Measurements on Mg0.4Cd0.6Te (alloy, F-43m) find a band gap of 2.35 eV (film, 5 K). With HSE06, we obtain for ordered Mg0.4Cd0.6Te in No. 5 a computed direct gap E_g,dir of 2.195 eV.